{"compound": "LaInSe2", "space_group": "R3m", "system": "on the lattice of YInSe2", "method": "DSH+SOC", "calculated minimum direct band gap [eV]": 1.637}
{"compound": "trigonal NaSnGaF6", "space_group": "P3, no. 143", "system": "keeping the InSnGaF6 lattice", "method": "ωB97X", "calculated minimum direct band gap [eV]": 10.40}
{"compound": "MgZnO2", "space_group": "R3m", "system": "+3.6% biaxial strain in the (10-10) plane, other dimensions held", "method": "DFT-PBEsol", "calculated minimum direct band gap [eV]": 1.384, "expt.": "MgZnO2 (alloy, P63mc): band gap = 4.5 eV (film)"}
{"compound": "alpha-CO", "system": "under an applied pressure of 1 GPa", "method": "rVV10", "calculated minimum direct band gap [eV]": 5.456}
{"compound": "trigonal HfPt2O6", "space_group": "P-31m, no. 162", "method": "mBJ", "calculated minimum direct band gap [eV]": 2.668}
{"compound": "monoclinic CaAu2F8", "space_group": "C2/m, no. 12", "method": "DSH", "calculated minimum direct band gap [eV]": 7.151}
{"compound": "tetragonal BaPb3O4", "space_group": "I4mm, no. 107", "method": "HLE16", "calculated minimum direct band gap [eV]": 3.333}
{"compound": "delafossite AgInO2", "space_group": "R-3m", "system": "-1.6% biaxial strain in the (11-20) plane", "method": "hybrid DFT (HSE06)", "calculated minimum direct band gap [eV]": 2.725, "expt.": "unstrained AgInO2 (3-layer polytype, R-3m): smallest direct gap = 3.0 eV (powder, diffuse reflectance)"}
{"compound": "PbHg4SeTe4", "space_group": "R3m", "method": "M06-SX", "calculated minimum direct band gap [eV]": 0.484}
{"compound": "tetragonal HfPb2SiO8", "space_group": "I-4m2, no. 119", "method": "hybrid DFT (HSE06)", "calculated minimum direct band gap [eV]": 2.428}
{"compound": "ScNaTe2", "space_group": "P-421m", "system": "on the lattice of ScAgTe2", "method": "GW (G0W0@r²SCAN)", "calculated minimum direct band gap [eV]": 1.602}
{"compound": "tetragonal B3As2Sb", "space_group": "I-4m2, no. 119", "system": "shear strain of +4.5% between the [001] and [110] directions", "method": "hybrid DFT (HSE06)", "calculated minimum direct band gap [eV]": 1.449}
{"compound": "3R-WS2", "space_group": "R3m, no. 160", "method": "vdW-DF-cx", "calculated minimum direct band gap [eV]": 1.953, "expt.": "smallest direct gap = 2.06 eV (3R, 77 K, A exciton transition energy, exciton binding not added)"}
{"compound": "tetragonal RaAuOF", "space_group": "P4/nmm, no. 129", "method": "hybrid DFT (HSE06)", "calculated minimum direct band gap [eV]": 0.586, "directionally averaged hole effective mass (harmonic mean) [m0]": 0.934}
{"compound": "cubic SrSnCl6", "space_group": "Fm-3m, no. 225", "method": "DD-RSH-CAM", "calculated minimum direct band gap [eV]": 5.979}
{"compound": "triclinic TlTeH", "space_group": "P-1, no. 2", "system": "-0.8% equibiaxial strain in (100)", "method": "hybrid DFT (HSE06)", "calculated minimum direct band gap [eV]": 0.735}
{"compound": "tetragonal LiZn2GaS4", "space_group": "I-42m, no. 121", "method": "SOGGA", "calculated minimum direct band gap [eV]": 2.445}
{"compound": "rhombohedral CsSnSb", "space_group": "R3m, no. 160", "method": "LDA (VWN)", "calculated minimum direct band gap [eV]": 0.301}
{"compound": "Na2LiInBr2Cl4", "space_group": "P1", "method": "r²SCAN+D4", "calculated minimum direct band gap [eV]": 3.959}
{"compound": "rhombohedral ThOsH6", "space_group": "R-3m, no. 166", "system": "+1% equibiaxial strain in (10-10)", "method": "HSE12", "calculated minimum direct band gap [eV]": 4.080}
{"compound": "orthorhombic BaCa2S3", "space_group": "Immm, no. 71", "method": "TASK", "calculated minimum direct band gap [eV]": 3.528}
{"compound": "delafossite YCuO2", "space_group": "R-3m, no. 166", "system": "under uniaxial strain of +1% in the [11-20] direction", "method": "HISS", "calculated minimum direct band gap [eV]": 4.598}
{"compound": "rhombohedral Be2CdZn2S5", "space_group": "R3m, no. 160", "system": "under an applied pressure of 12 GPa", "method": "mBJ", "calculated minimum direct band gap [eV]": 3.333}
{"compound": "rhombohedral Pb3SnSTe3", "space_group": "R3m, no. 160", "system": "under uniaxial strain of +2% in the [0001] direction", "method": "DFT-PBEsol", "remark": "doubtful: the gap is so narrow that the bands may be crossed or inverted", "calculated minimum direct band gap [eV]": 0.353}